Computed values

Formula  Symmetry  Case  lab value  Method  Remark  Result
1T-PtSe2  P-3m1  -  -  r2SCAN+rVV10  -  formation energy -0.45 eV/atom
LaCuGe  P-6m2  -0.75% biaxial strain in the (0001) plane  -  SCAN  -  volume per atom 21.4 Å^3/atom
δ-SnAu  P63/mmc, #194  uniaxial strain ε = -0.75% along [0001]  unstrained SnAu (P63/mmc): volume 22.35 Å³/atom (diffraction)  r²SCAN  -  volume per atom 22.9 Å^3/atom
CrN  I4/mmm  -1% uniaxial strain along [100]  unstrained CrN (Fm-3m): volume 8.92 Å³/atom (diffraction)  r²SCAN  -  volume per atom 8.9 Å^3/atom
Sc2YLaO6  P4/mmm, #123  -  -  MACE-MPA-0 (machine-learned potential)  -  formation energy -3.35 eV/atom
RuTi3  Fm-3m, #225  under 5 GPa  -  AM05  -  volume per atom 14.5 Å^3/atom
α-CF4  C2/c  at 3 GPa  -  HSE06+D3  -  calculated minimum direct band gap 12.52 eV
PtRuP  F-43m, #216  ε_biax = -0.5% in the (110) plane  -  GGA-PBEsol  -  density of states within about 0.2 eV of the Fermi energy 0.338 states/eV per atom; Fermi velocity averaged over the Fermi surface 8.535 10⁵ m/s; elastic strain energy 0.928 meV atom⁻¹; ⟨σ∥⟩ (tension positive) -1.923 GPa
TaW3Se8  Pmm2  -0.8% biaxial strain in the (010) plane  -  GFN1-xTB (tight binding)  doubtful: the average over energy may be far from the value at the Fermi level itself, and can even change the other way  density of states within about 0.4 eV of the Fermi energy 0.438 states/eV per atom
LiAs3O8  C2/m, #12  -  -  GGA-PBEsol  -  electron effective mass m* 0.52 m₀
C12H14N4O6Hg  P-1, #2  -  -  rVV10  -  lowest q = 0 optical phonon frequency ν_opt (minus sign if imaginary) 25.98 1/cm
Ba3Bi2O7  I4/mmm  +1% biaxial strain in the (001) plane  -  MACE-MPA-0 (machine-learned potential)  -  elastic strain energy 2.017 meV atom⁻¹; ⟨σ∥⟩ (tension positive) 1.731 GPa
C14H4Cl6N4  P-1, #2  -  -  optPBE-vdW  doubtful  hole effective mass mh* harmonically averaged over directions 4.341 m₀
InZnBa  P-6m2, #187  -  -  PET-OMAD-S (machine-learned potential)  without LO-TO splitting  highest Γ-point phonon frequency 140 1/cm
Sn5S3SeTe  R3m, #160  -  -  SevenNet-l3i5 (machine-learned potential)  -  bulk elastic modulus 36 GPa
HgAg3Se2  R32, #155  -  -  r²SCAN  -  density of states within about 0.2 eV of the Fermi energy 0.169 states/eV per atom
NiPd5Ge4  Pm, #6  uniaxial strain ε = +1.5% along [100]  -  HSE12s  -  density of states within about 0.2 eV of the Fermi energy 0.154 states/eV per atom; elastic strain energy 1.203 meV atom⁻¹; axial stress under uniaxial loading (tensile positive) 1.626 GPa
TiCa4N4  P-1, #2  -  -  r²SCAN  -  maximum distance from Ti to its first-shell neighbors 1.969 Å
Zr2InN  P63/mmc  +4.5% shear strain between [0001] and [1-100]  -  MS-B86bl  -  density of states within about 0.2 eV of the Fermi energy 0.405 states/eV per atom
W3Se4  P63/m, #176  lattice parameters set to Nb3Se4 values  -  r²SCAN  -  average nearest-neighbour interatomic distance 2.560 Å; average distance from the W site to its 8 nearest neighbors 2.692 Å
In2Ga2P3As  Cc, #9  -  -  sX-LDA  doubtful: it includes the strain energy of another functional's geometry  relative energy vs. Cmm2 ordering 5.209 meV atom⁻¹
TiCa3N3  Cmcm, #63  -  -  PET-OMat-S (machine-learned potential)  -  formation energy -1.10 eV/atom
β-dichromium nitride  -  under 4 GPa  -  r²SCAN  -  density of states within about 0.2 eV of the Fermi energy 1.008 states/eV per atom
Ag2KCs3P2  Pm, #6  -  -  r²SCAN  doubtful  electron effective mass m* 0.45 m₀
C2ZnN2Se2  P21/c, #14  -  -  r2SCAN+D3(BJ)-ATM  -  volume per atom 19.5 Å^3/atom
Si7GeSn6  Imm2, #44  -  -  MACE-MPA-0 (machine-learned potential)  -  lowest q = 0 optical phonon frequency ν_opt (minus sign if imaginary) 32.40 1/cm
Rb2AgHoF6  I4/m  -  -  r²SCAN  -  net magnetization 0.40 Bohr magnetons per atom
MgCdS2  P3m1  +2% biaxial strain in the (10-10) plane  -  HSE  -  electron effective mass m* 0.22 m₀
ZnHg2MgSe4  Ama2, #40  -  -  MACE-MPA-0 (machine-learned potential)  -  volume per atom 28.1 Å^3/atom
SrNS4  P-1, #2  -  -  GGA-PBEsol  -  formation energy -0.49 eV/atom
Pt2Ge2TeSe  P21  +2% uniaxial strain along [010], other dimensions held  -  r²SCAN  -  elastic strain energy 5.694 meV atom⁻¹; axial stress under uniaxial loading (tensile positive) 4.669 GPa
Cu3Ag3P2S8  P1, #1  -  -  PET-OMat-S (machine-learned potential)  -  formation energy -0.24 eV/atom